bismuth sesquioxide (R-3c, no. 167) | G0W0 with spin-orbit coupling | calculated band gap: 3.06 eV; vs experiment: Bi2O3 (α): band gap = 2.85 eV (indirect)
calcium ferrate(IV) (R-3c, no. 167) | r²SCAN+U | density: 4.46 g/cm³ | energy above competing phases: 9 meV/atom | states at Fermi level: 0.11 per eV per atom
Be1 F30 Mg4 Si5 (P1, no. 1) | DFT (r2SCAN) | formation energy: -3.54 eV per atom
Gd3Ni2Pb (Cmcm) | DFT (r2SCAN) | formation energy: -0.42 eV per atom
Ge2 S1 Se1 (R3m, no. 160) | hybrid DFT (HSE06) | calculated band gap: 0.68 eV; vs experiment: Ge2 S1 Se1 (alloy, Pnma): band gap = 1.28 eV (optical absorption)
Ge1 Mn2 Sn1 (P2_1/m, no. 11) | DFT (r2SCAN) | volume: 18.0 Å³ per atom
Co5 Mg4 Ru3 (P-6m2, no. 187) | DFT (r2SCAN) | magnetic moment: 0.71 μB per atom
P2 Pt1 Ti3 (Cmcm, no. 63) | r²SCAN+rVV10 | volume: 15.5 Å³ per atom
C4 Lu1 Mn4 (I4/m, no. 87) | DFT (r2SCAN) | shear modulus: 74 GPa | Young's modulus: 193 GPa
Hf1 O5 W1 (P-1, no. 2) | r²SCAN+rVV10 | volume: 12.0 Å³ per atom
Ag1 Al1 O4 Zn2 (I-42m, no. 121) | AFQMC on cohesion (against r²SCAN) | correction by AFQMC to the cohesive energy: -0.01 eV per atom
trigermanium tetranitride (Pnma, no. 62) | DFT (r2SCAN) | formation energy: -0.06 eV per atom; vs experiment: Ge3N4 (phase not stated): formation enthalpy = -68.2 kJ/mol (298 K)
Ag2OF (P2/m) | DFT (r2SCAN) | volume: 14.2 Å³ per atom
MgSb5 (P3m1) | r²SCAN+rVV10 | magnetic moment: 0.00 μB per atom
Ag2 Mg1 O2 (R-3m, no. 166) | DFT (r2SCAN) (remark: the magnetic order is undecided) | largest atomic moment: 0.07 μB | magnetisation: 0.03 T | size of the spin polarisation at Fermi level: 63 %
B2 Fe2 Th1 (Fddd, no. 70) | DFT (r2SCAN) | bulk modulus: 176 GPa
Hf1 O5 V2 (Cmcm, no. 63) | r²SCAN+U+rVV10 | calculated least direct gap: 1.69 eV
Mn1 Mo2 O4 (Fd-3m, no. 227) | r²SCAN+U | bulk modulus: 156 GPa
Bi1 O4 Ru1 (P-1, no. 2) | hybrid DFT (HSE06) | calculated band gap: 2.01 eV
Co1 In1 Pd14 Th4 (C2/m, no. 12) | DFT (PBEsol) | density: 12.51 g/cm³ | energy above competing phases: 56 meV/atom | states at Fermi level: 0.24 per eV per atom
CrVO4-type titanium(III) orthophosphate, double counting: following, bands: pbesol, kelvin: 600 | PBEsol+DMFT at 600 K, paramagnetic | gap of the paramagnet by DMFT: 1.5 eV | paramagnet's largest lasting local moment along one axis by DMFT: 0.98 μB | largest instantaneous local moment along one axis by DMFT: 1.31 μB
ZnSiO3 (P212121) | DFT (r2SCAN) | volume: 12.7 Å³ per atom; vs experiment: ZnSiO3 (C2/c): volume = 11.05 Å³/atom (diffraction)
strontium dioxide (Immm, no. 71) | the RPA on two polymorphs | correction by the RPA to the energy above the start: 0.0 meV per atom | energy above the start by the RPA: 0.0 meV per atom
Mg2 O8 Ti3 (R-3m, no. 166), (0001)-oriented surface | DFT (r2SCAN) | surface energy: 0.66 J/m²